Computed values

At the r2SCAN+D3(BJ) level, P_{S} (site 1 of 3) in MoTaS3Se (space group P3m1) (1/12 substitution) shows a lattice parameter along the a axis of 3.287 Å, a c of 12.38 Å, a mean distance between the dopant and its 3 nearest neighbours of 2.441 Å and a volume change per atom of 0.127 %.
At the DFT-LDA level, As_{O} (next to 1 Al and 2 Nb) in aluminum orthoniobate (AlNbO4) (space group Cmmm) (1/16 substitution) shows a lattice parameter along the a axis of 6.328 Å, a cell length b of 6.804 Å, a c of 2.997 Å, a mean distance between the dopant and its 3 nearest neighbours of 2.371 Å and a volume change per atom of 6.598 %.
At the GGA-PBEsol level, Ga substituting for Si (site 3 of 4) in Ge2Si (space group P3m1) (8.33% Ga) shows a lattice parameter along the a axis of 3.969 Å, a c of 19.37 Å, a mean distance between the dopant and its 4 nearest neighbours of 2.438 Å and a volume change per atom of 0.374 %.
According to GGA-PBEsol, F substituting for O (6-fold site) in Sr2NiWO6 (space group I4/m) (1 in 18) has a lattice parameter along the a axis of 5.502 Å, a c of 8.083 Å, a mean distance between the dopant and its 2 nearest neighbours of 2.188 Å and a volume change per atom of 1.579 %.
At the r²SCAN level, Cu_{Ni} in Ga2NiLi (space group Fm-3m) (1/8 substitution) shows a lattice parameter along the a axis of 5.856 Å, a mean distance between the dopant and its 8 nearest neighbours of 2.585 Å and a volume change per atom of 0.956 %.
At the GGA-PBE level, Cu3TeS3Cl (space group Cm) (under +0.5% of biaxial strain in the (11-20) plane) shows a lattice parameter along the a axis of 8.150 Å, a cell length b of 7.412 Å and a c of 5.531 Å.
According to PBE+D3(BJ), Cl_{Te} (site 2 of 6) in BiSb2Te3 (space group P3m1) (1/18 substitution) has a lattice parameter along the a axis of 4.357 Å, a c of 23.24 Å, a mean distance between the dopant and its 3 nearest neighbours of 2.975 Å and a volume change per atom of -0.059 %.
Measurements on FeGe (P6/mmm) find a = 4.998, c = 4.051 Å (single crystal, 293 K, single-crystal X-ray diffraction). According to GGA-PBE, hexagonal iron monogermanide has a lattice parameter along the a axis of 4.969 Å, a c of 4.059 Å, a density ρ of 7.374 g/cm^3, an average nearest-neighbor distance of 2.485 Å and a minimum distance between any two atoms of 2.485 Å.
According to GGA-PBE, Li_{Ni} in NiPtV (space group Imm2) (x_Li = 20%) has a lattice parameter along the a axis of 2.700 Å, a cell length b of 3.686 Å, a c of 7.969 Å, a mean distance between the dopant and its 12 nearest neighbours of 2.679 Å and a volume change per atom of 0.509 %.
According to r²SCAN, Mo3TiN2 (space group Imm2) has a lattice parameter along the a axis of 4.239 Å, a cell length b of 4.261 Å, a c of 7.924 Å, a density ρ of 8.441 g/cm^3, an average nearest-neighbor distance of 2.092 Å and a minimum distance between any two atoms of 2.059 Å.
According to GGA-PBEsol, Mg_{Zn} in ZnCd2SeTe2 (space group Imm2) (1/5 substitution) has a lattice parameter along the a axis of 4.399 Å, a cell length b of 4.423 Å, a c of 18.71 Å, a mean distance between the dopant and its 4 nearest neighbours of 2.700 Å and a volume change per atom of 1.052 %.
At the r²SCAN level, As substituting for P (next to 3 Al and 1 P) in GaAlP2 (space group R3m) (1 in 14) shows a lattice parameter along the a axis of 3.863 Å, a c of 19.41 Å, a mean distance between the dopant and its 4 nearest neighbours of 2.418 Å and a volume change per atom of 0.859 %.
At the GGA-PBEsol level, As_{Si} (next to 3 Ge and 1 Si) in Ge2Si3 (space group P-1) (1/18 substitution) shows a lattice parameter along the a axis of 3.924 Å, a cell length b of 5.509 Å, a c of 10.38 Å, a mean distance between the dopant and its 4 nearest neighbours of 2.475 Å and a volume change per atom of 0.330 %.
At the r2SCAN+D3(BJ) level, Bi_{Se} (site 2 of 2) in γ-gallium monoselenide (space group R3m) (1/14 substitution) shows a lattice parameter along the a axis of 3.806 Å, a c of 23.70 Å, a mean distance between the dopant and its 3 nearest neighbours of 2.657 Å and a volume change per atom of 1.333 %.
In experiments on CoB (Pnma), a = 5.247, b = 3.045, c = 3.954 Å (Guinier powder XRD, on the paper's own axes) and the density is 7.25 g/cm³ (291 K). At the GGA-PBE level, CoB (space group Pnma) shows a lattice parameter along the a axis of 5.160 Å, a cell length b of 3.061 Å, a c of 3.917 Å, a density ρ of 7.487 g/cm^3, an average nearest-neighbor distance of 1.961 Å and a minimum distance between any two atoms of 1.842 Å.
At the GGA-PBEsol level, Y_{Zr} in Ti2Zr (space group P6/mmm) (x_Y = 25%) shows a lattice parameter along the a axis of 4.676 Å, a c of 3.021 Å, a mean distance between the dopant and its 14 nearest neighbours of 3.102 Å and a volume change per atom of 2.464 %.
According to GGA-PBE, Si_{Ga} (site 2 of 4) in Ga4PAs3 (space group Cm) (x_Si = 6.25%) has a lattice parameter along the a axis of 13.40 Å, a cell length b of 4.020 Å, a c of 6.972 Å, a mean distance between the dopant and its 4 nearest neighbours of 2.416 Å and a volume change per atom of 0.621 %.
At the GGA-PBE level, Pb_{Sn} in tin monophosphide (SnP) (space group P-3m1) (1/18 substitution) shows a lattice parameter along the a axis of 4.171 Å, a c of 6.983 Å, a mean distance between the dopant and its 3 nearest neighbours of 2.791 Å and a volume change per atom of 0.865 %.
At the GGA-PBE level, Ga substituting for Zr in HfZrO4 (space group Cmmm) (25% Ga) shows a lattice parameter along the a axis of 6.875 Å, a cell length b of 6.889 Å, a c of 3.223 Å, a mean distance between the dopant and its 6 nearest neighbours of 2.051 Å and a volume change per atom of -1.744 %.
At the GGA-PBEsol level, S_{N} (next to 3 Mo and 3 W) in Mo3WN4 (space group P-6m2) (x_S = 25%) shows a lattice parameter along the a axis of 2.892 Å, a c of 12.01 Å, a mean distance between the dopant and its 6 nearest neighbours of 2.482 Å and a volume change per atom of 10.02 %.
According to GGA-PBE, Fe_{Pt} in L10 PdPt (doped with 6.25% iron and biaxially strained by -0.75% in the (001) plane) has a lattice parameter along the a axis of 2.772 Å, a c of 3.975 Å, a mean distance between the dopant and its 12 nearest neighbours of 2.748 Å and a volume change per atom of -0.265 %.
At the GGA-PBEsol level, Al2Ni2CoTi (space group Amm2) shows a lattice parameter along the a axis of 2.839 Å, a cell length b of 4.153 Å and a c of 12.29 Å.
At the GGA-PBEsol level, Mg_{Al} in spinel cadmium aluminum sulfide (x_Mg = 6.25%) shows a lattice parameter along the a axis of 10.27 Å, a mean distance between the dopant and its 6 nearest neighbours of 2.557 Å and a volume change per atom of 0.547 %.
At the GGA-PBE level, P_{Ge} in diamond-cubic germanium (space group Fd-3m) (x_P = 3.12%) shows a lattice parameter along the a axis of 5.768 Å, a mean distance between the dopant and its 4 nearest neighbours of 2.463 Å and a volume change per atom of 0.374 %.
At the GGA-PBEsol level, Zr2SiGeO8 (space group I-4) shows a lattice parameter along the a axis of 4.803 Å and a c of 10.51 Å.
At the rVV10 level, Mo3WS4Te4 (space group P3m1) shows a lattice parameter along the a axis of 3.402 Å and a c of 26.63 Å.
At the GGA-PBEsol level, Pb_{Ga} in AlGaO3 (space group R-3) (1/8 substitution) shows a lattice parameter along the a axis of 4.950 Å, a c of 13.38 Å, a mean distance between the dopant and its 6 nearest neighbours of 2.268 Å and a volume change per atom of 3.572 %.
According to r²SCAN, Pb_{Li} in CuLi2P (space group P6_3/mmc) (1/16 substitution) has a lattice parameter along the a axis of 4.020 Å, a c of 8.066 Å, a mean distance between the dopant and its 11 nearest neighbours of 2.890 Å and a volume change per atom of 5.614 %.
According to GGA-PBEsol, GaSc6Te2 (space group P-62m) has a lattice parameter along the a axis of 7.604 Å and a c of 3.894 Å.
Experimentally, Mn2AlB2 (Cmmm) has a = 2.92, b = 11.061, c = 2.896 Å (powder XRD, on the paper's own axes). At the GGA-PBEsol level, manganese aluminium boride MAB phase shows a lattice parameter along the a axis of 2.870 Å, a cell length b of 11.00 Å and a c of 2.797 Å.
At the GGA-PBEsol level, AlB3N4 (space group Pm) shows a lattice parameter along the a axis of 4.442 Å, a cell length b of 2.625 Å, a c of 5.194 Å, a density ρ of 3.186 g/cm^3, an average nearest-neighbor distance of 1.541 Å and a mean interatomic distance between aluminum and its 4 nearest neighbouring atoms of 1.856 Å.
At the r²SCAN level, HfTaNbC3 (space group Imm2) shows a lattice parameter along the a axis of 3.197 Å, a cell length b of 4.524 Å, a c of 9.591 Å, a density ρ of 11.69 g/cm^3, an average nearest-neighbor distance of 2.248 Å and a minimum distance between any two atoms of 2.233 Å.